Simulation summary

zinc-blende SnSi (nonmagnetic calculation) was studied in r²SCAN+rVV10, where its enthalpy of formation equals 0.15 eV atom⁻¹. Experimentally, CrO2 (P42/mnm) has a volume of 9.50 Å³/atom (diffraction). Within r²SCAN+U, CrO2 in Pbcn, no. 60 is found to have an atomic volume of 9.4 Å^3/atom.